DFT results

Task: estimate the B1WC result for Rb4KNaSb2 (P-6m2).
Answer: calculated Eg^dir 0.901 eV

Q: What does HSE06 hybrid DFT give for MgLi2GeSe4 (I-42m)?
A: The calculated Eg^dir is 2.748 eV.

Task: estimate the SCAN+rVV10 result for orthorhombic GeSe2 (Fdd2) ([100]–[010] shear strain: +1.8%).
Answer: calculated Eg^dir 1.906 eV
Experimentally, unstrained GeSe2 (P21/c) has a band gap of 2.5 eV (crystalline).

Q: What does r2SCAN+D3(BJ) give for monoclinic C8H4As2 (P2_1/c) (P = 4 GPa)?
A: The calculated Eg^dir is 0.954 eV.

Q: What does DD-RSH-CAM give for triclinic C18H15BrF3NO (P1)?
A: The calculated Eg^dir is 6.393 eV.

Q: What does HSE06 hybrid DFT give for tetragonal GeZr3O8 (P-4m2)?
A: The calculated Eg^dir is 2.495 eV.

Task: estimate the HSE06 hybrid DFT result for Cs4Rb2SbP (P-6m2).
Answer: calculated Eg^dir 0.743 eV and hole eff. mass (directional harmonic avg.) 1.322 m0

Task: estimate the GW (G₀W₀@r2SCAN) result for In5AlP5As (P3m1).
Answer: calculated Eg^dir 1.223 eV

Q: What does HSE06 hybrid DFT give for Sn3Ge2SiN8 (R3m) (+0.5% uniaxial strain along [1-100])?
A: The calculated Eg^dir is 2.008 eV, the hole eff. mass (directional harmonic avg.) is 0.646 m0, the E_strained − E_unstrained is 0.308 meV atom⁻¹ and the stress along the uniaxial loading direction (positive for tension) is 1.943 GPa.

Q: What does r2SCAN+rVV10 give for monoclinic Tl2PdHg2Cl8 (C2/m)?
A: The calculated Eg^dir is 1.886 eV.

Q: What does evGW0@PBEsol give for C18H10Cl2O2S2 (P-1)?
A: The calculated Eg^dir is 3.119 eV.
Experimentally, C18H10Cl2O2S2 (P-1) has an optical gap of 2.08 eV (295 K, optical spectroscopy).

Task: estimate the revTPSS result for monoclinic Sn3PbO8 (Pm) (biaxially strained by +2% in the (001) plane).
Answer: calculated Eg^dir 0.513 eV

Q: What does DD-RSH-CAM give for tetragonal Cs2InH5 (P4/mmm)?
A: The calculated Eg^dir is 3.966 eV.

Q: What does r2SCAN meta-GGA give for trigonal YAl6BN8 (P3m1)?
A: The calculated Eg^dir is 3.044 eV.

Q: What does DD-r2SCANH give for tetragonal LaCuOS (P4/nmm)?
A: The calculated Eg^dir is 3.110 eV.
As measured, it has a band gap of 3.14 eV (tetragonal layered LaCuOS-type, powder, optical absorption edge).

Q: What does CAM-B3LYP give for monoclinic C2H4N2S2 (P2_1/c)?
A: The calculated Eg^dir is 6.120 eV.

Q: What does HSE06 hybrid DFT give for rhombohedral Ga2Al5As7 (R3m)?
A: The calculated Eg^dir is 2.094 eV.

Task: estimate the DFT-LDA result for Zr2TiS2Se4 (P3m1) (+2% biaxial strain in the (0001) plane, other dimensions held) (remark: doubtful: the gap is so narrow that the bands may be crossed or inverted).
Answer: calculated Eg^dir 0.186 eV

Task: estimate the HSEsol result for rhombohedral TiSn3S6Se2 (R-3m).
Answer: calculated Eg^dir 1.143 eV and 50th-percentile optical transition energy 4.919 eV

Task: estimate the DD-PBE0 result for trigonal CaTiSeO6 (P312).
Answer: calculated Eg^dir 4.472 eV

Q: What does vdW-DF give for orthorhombic Cu2HgGeS4 (Pmn2_1) (P = 12 GPa)?
A: The calculated Eg^dir is 0.499 eV.
Experiment gives Cu2HgGeS4 (high-temperature orthorhombic, Pmn21) at ambient pressure a band gap of 1.6 eV.

Q: What does TASK give for tetragonal Bi4Ti3O12?
A: The calculated Eg^dir is 3.170 eV.

Q: What does r2SCAN meta-GGA give for tetragonal NaAgTlAlS4 (I-4)?
A: The calculated Eg^dir is 1.653 eV.

Task: estimate the HSE06 hybrid DFT result for Ga5As2Sb3 (I-4m2).
Answer: calculated Eg^dir 0.773 eV